DFT results

At the r2SCAN+rVV10 level, LaCO (C2/m) shows a bulk modulus of 97 GPa.
At the r2SCAN+rVV10 level, ZrRhGe (Pnma) shows a bulk modulus of 183 GPa.
According to r²SCAN, La1 Sc2 Si4 (No. 71) has a bulk modulus of 98 GPa.
According to r²SCAN, Ac2 Al3 Si1 (No. 25) has a bulk modulus of 68 GPa.
At the r²SCAN level, Ca1 Ru3 Ta2 (No. 123) shows a bulk modulus of 152 GPa.
According to r2SCAN+rVV10, Ga3AlO6 (P-1) has a bulk modulus of 191 GPa.
At the r²SCAN level, Mo1 Ni1 P8 (No. 163) shows a bulk modulus of 145 GPa.
At the r²SCAN level, Al1 La4 Mg3 (No. 166) shows a bulk modulus of 37 GPa.
At the r²SCAN level, Fe9 Hf1 Zr2 (No. 156) shows a bulk modulus of 149 GPa.
At the r²SCAN level, Cu6 La5 (No. 65) shows a bulk modulus of 50 GPa.
According to r²SCAN, Cd2 Dy2 Ru1 (No. 139) has a bulk modulus of 73 GPa.
According to r²SCAN, B2 Re1 Ti2 (No. 127) has a bulk modulus of 263 GPa.
At the DFT-LDA level, FeSi-type PtAl shows a bulk modulus of 214 GPa.
According to r2SCAN+U, Ca7 Mo1 Ni12 O32 (No. 1) has a bulk modulus of 137 GPa.
According to r²SCAN, Ca1 La1 N4 (No. 5) has a bulk modulus of 84 GPa.
At the r²SCAN level, Cu1 Lu1 Pd2 (No. 62) shows a bulk modulus of 135 GPa.
At the r²SCAN level, Mn1 Ta2 V3 (No. 166) shows a bulk modulus of 229 GPa.
At the r²SCAN level, D019 Mn₃Ga shows a bulk modulus of 86 GPa.
According to r2SCAN+rVV10, Mg1 N2 Sn1 (No. 166) has a bulk modulus of 181 GPa.
According to r2SCAN+U+rVV10, Mn4 O15 Sr7 (No. 14) has a bulk modulus of 122 GPa.
At the r2SCAN+rVV10 level, MgScAlO4 (C2/m) shows a bulk modulus of 181 GPa. In the lab, MgScAlO4 (rhombohedral YbFe2O4-type layered, R-3m) shows a bulk modulus of 143 GPa (300 K, high-pressure synchrotron powder XRD).
According to r2SCAN+rVV10, Li1 Se3 Sn2 (No. 71) has a bulk modulus of 52 GPa.
At the r²SCAN level, Lu8Y7GaO24 (P-3m1) shows a bulk modulus of 151 GPa.
According to r2SCAN+U+rVV10, CaCuF4 (I4/mcm) has a bulk modulus of 92 GPa.